DFT results

* rhombohedral TaNbMoC$_2$ [R3m, No. 160], lattice fixed to that of TaVMoC$_2$: r²SCAN computed bandgap energy 0.00 eV
* orthorhombic ordered Zr$_{0.75}$Ti$_{0.25}$N [Cmmm, No. 65]: GGA-PBE computed bandgap energy 0.00 eV
* AgCuAl2 [Fm-3m]: GGA-PBE computed bandgap energy 0.00 eV
* antifluorite lithia, shear strain of +0.75% between the [001] and [110] directions: HSE computed bandgap energy 6.64 eV; vs experiment: unstrained Li2O (Fm-3m): optical gap 6.6 eV (optical absorption)
* stishovite (SiO2) [P42/mnm]: HSE06@PBE computed bandgap energy 7.52 eV; vs experiment: optical gap 8.75 eV (single crystal, 290 K, optical absorption threshold)
* trigonal ordered Ge$_{0.125}$Si$_{0.875}$ [P3m1, No. 156]: HSE computed bandgap energy 0.94 eV
* InGaN2 [R-3m], -3% biaxial strain in the (0001) plane: HSE06@PBE computed bandgap energy 1.83 eV; vs experiment: In0.5Ga0.5N (alloy, wurtzite, P63mc): band gap 1.75 eV (film, 295 K, optical absorption)
* cubic K$_3$IO [Pm$\bar{3}$m, No. 221]: HSE06@PBE computed bandgap energy 2.59 eV
* Si2GeSn [P-4m2], +2% biaxial strain in the (001) plane, other dimensions held: WC computed bandgap energy 0.00 eV
* gallium antimonide (GaSb), 2 GPa: DFT-LDA computed bandgap energy 0.20 eV; vs experiment: GaSb (ZnS type, F-43m) at ambient pressure: band gap 0.7 eV (298 K)
* tetragonal potassium tetrabromoplatinate (K$_2$PtBr$_4$) [P4/mmm, No. 123]: DFT-LDA computed bandgap energy 1.21 eV
* rhombohedral LiScS$_2$ [R$\bar{3}$m, No. 166], 2 GPa: optB88-vdW computed bandgap energy 1.42 eV